| compound | symmetry | functional | result | expt. |
|---|---|---|---|---|
| zincospiroffite (O8Te3Zn2) | - | HSE06 | theoretical band gap 4.8 eV | band gap 3.75 eV (single crystal, optical absorption) |
| FO7Sb3 | Cmmm | r2SCAN+rVV10 | net magnetic moment 0.0 μB per atom | - |